First-principles data

At the HSE06@PBE level, a thin film exposing the (0001) face of Ga₂O₃ (around 9 Å in thickness) shows a calculated min. direct gap of 4.681 eV.

At the LAK level, a two-dimensional (2D) nanosheet of ScHO₂ in Cmc2₁, No. 36 (2-layer stack) shows a calculated min. direct gap of 4.782 eV.

According to GGA-PBE, the (100) surface of Pb6S5Se in C2/m (19.2 Å film) has a mean NN distance of 2.871 angstrom, a film thickness (nucleus to nucleus) of 17.02 angstrom and a separation of the closest pair of atoms of 2.773 angstrom.

According to WC, a rock-salt ZrN(110) slab (film 8.0 angstroms in thickness) has a work function φ of 2.78 eV. Experimentally, ZrN (Fm-3m) has a work function of 3.9 eV.

At the PBE+D3(BJ) level, the (11-20) surface of CuPt-ordered In2AsSb in R3m (6.7 Å film) shows a calculated electronic band gap of 0.29 eV. When InAs0.50Sb0.50 (alloy, zinc blende, F-43m) is measured, the band gap is 0.11 eV (film, 5 K, magneto-infrared transmission).

At the GGA-PBE level, an ordered Ga₀.₅In₀.₅Sb(112̄0) slab in P3m1, No. 156 (film 4.4 angstroms in thickness) shows a calculated min. direct gap of 1.280 eV. When bulk Ga0.5In0.5Sb (alloy, F-43m) is measured, the band gap is 0.34 eV.

According to GGA-PBE, a WC-type VN(112̄0) slab (film 5.5 angstroms in thickness) has a mean NN distance of 1.966 angstrom, a film thickness (nucleus to nucleus) of 3.917 angstrom and a separation of the closest pair of atoms of 1.908 angstrom.

At the revPBE level, La₂CuO₄ in Fmmm, No. 69 shows a V/N of 14.9 Å³/atom. In experiments on it, the volume is 13.65 Å³/atom (diffraction).

According to PBE+D3(BJ), a two-dimensional (2D) nanosheet of ordered MoS₀.₇₅Te₁.₂₅ in Pm, No. 6 (2-layer stack) has a mean NN distance of 2.562 angstrom, a geometric thickness (center to center of the outermost atoms) of 23.33 angstrom and a mean interlayer distance of 12.87 angstrom.

At the HSE06@PBE level, a sheet of CdSnS2 in R3m (2 layers) shows a calculated electronic band gap of 1.17 eV.

At the GGA-PBEsol level, an ordered PtS₀.₅Te₀.₅(010) slab in P2₁/m, No. 11 (film 5.7 angstroms in thickness) shows a calculated electronic band gap of 0.00 eV.

According to GGA-PBE, ordered Cs₀.₇₅Rb₀.₂₅H in Pm3̄m, No. 221 has a directionally averaged hole effective mass (harmonic mean) of 0.650 m₀.

According to GGA-PBE, an ordered PbS₀.₅Se₀.₂₅Te₀.₂₅(100) slab in C2/m, No. 12 (film 21.1 angstroms in thickness) has an E_vac − E_VBM of 5.09 eV.

According to PBE+D3(BJ), a two-dimensional (2D) nanosheet of WSeTe in P6₃mc, No. 186 (2-layer stack) (remark: doubtful) has an E_vac − E_VBM of 4.03 eV.

According to PET-OMat-S (machine-learned potential), ordered HgSe₀.₃₇₅S₀.₁₂₅Te₀.₅ in P3m1, No. 156 has a formation energy of -0.15 eV atom⁻¹.

According to PBE+D3, a thin film exposing the (001) face of RbF (thickness of about 11 Å, with substitution of the outermost Rb by K) has a CBM depth below vacuum of 0.87 eV.

At the GGA-PBEsol level, neutral Sc on the Hf site (ScHf) in ScHf₂C₃ in P3̄m1, No. 164 (24-atom simulation cell, with respect to the elemental phases) shows an E_f of 1.55 eV.

According to GGA-PBEsol, a C54-TiSi₂(001) slab (film 10.7 angstroms in thickness) has a mean density of states in a window of roughly ±0.2 eV centred on E_F of 0.575 states/eV per atom.

According to GGA-PBEsol, C replacing N (CN) in rock-salt AlN (12.5% C substitution) has a unit cell dimension a of 4.072 angstrom, a ⟨d_NN⟩ (dopant site, 6-fold coordination) of 2.039 angstrom and a relative variation of the volume per atom of 2.055 %.

According to GGA-PBEsol, Ga2PAs in P3m1 has a calculated electronic band gap of 0.82 eV. Experiment gives Ga2PAs (alloy, F-43m) a band gap of 2.0 eV (300 K).

According to GGA-PBEsol, ordered Al₀.₅Ga₀.₅P₀.₅As₀.₂₅Sb₀.₂₅ in Cm, No. 8 has a separation of the closest pair of atoms of 2.362 angstrom.

According to GLLB-SC, GaPO₄ in I4̄, No. 82 has a calculated widest band gap in the vicinity of the Fermi level of 8.154 eV and a calculated energy separation between the highest filled and lowest empty states of 8.154 eV. Experimentally, GaPO4 (P3121) has a band gap of 7.1 eV.

At the r²SCAN level, Si replacing Al (SiAl) (site 2 of 3) in WAl₅ in P6₃22, No. 182 (1 out of 30) shows a mean density of states in a window of roughly ±0.4 eV centred on E_F of 0.196 states/eV per atom.

At the HSE06@PBE level, a two-dimensional (2D) nanosheet of ordered As₂S₁.₅Se₁.₅ (remark: doubtful) shows an E_vac − E_VBM of 5.63 eV.

According to GGA-PBEsol, Cd substituting for Al (next to 8 Al and 4 W) in W2CoAl5 in P4/mmm (1 in 20) has a mean density of states in a window of roughly ±0.4 eV centred on E_F of 0.505 states/eV per atom, a degree of spin polarisation around E_F of -39.32 %, a M_tot per cell of 7.209 μB and a largest atomic spin magnetic moment of 1.329 μB.

At the HSE06@PBE level, a two-dimensional (2D) nanosheet of ordered SnS₁.₅Se₀.₅ in Pm, No. 6 (number of layers: 1) shows a calculated min. direct gap of 1.854 eV.

At the r²SCAN level, Ga replacing Ge (GaGe) (site 2 of 2) in ordered Hf₀.₅Zr₀.₅GeO₄ in I4̄, No. 82 (1 out of 4) shows a M_tot per cell of 1 μB and a largest atomic spin magnetic moment of 0.114 μB.

According to LDA, Bi replacing S (BiS) in ordered WS₀.₅Se₁.₅ in P3m1, No. 156 (1 out of 4) (remark: doubtful) has a M_tot per cell of 0.000 μB and a largest atomic spin magnetic moment of 0.000 μB.

According to r²SCAN, rock-salt ZrC in Fm3̄m, No. 225 has a mean density of states in a window of roughly ±0.4 eV centred on E_F of 0.129 states/eV per atom.

According to r²SCAN, a TiNbO₄(100) slab in Cmmm, No. 65 (film 9.9 angstroms in thickness) (remark: doubtful: it includes the strain energy of another functional's geometry) has a γ_surf of 0.99 J/m².

At the rigid-ion Morse (force field) level, the (110) surface of MgZnO2 in P4/mmm (6.4 Å film) shows a γ_surf of 1.05 J/m².

According to GGA-PBEsol, P substituting for S (next to 2 Zr) in CaZrS3 in Pnma (1 in 24) (remark: doubtful: the moment doesn't fit the electron count, so bands are partly filled on this k-mesh) has a calculated energy separation between the highest filled and lowest empty states of 0.000 eV.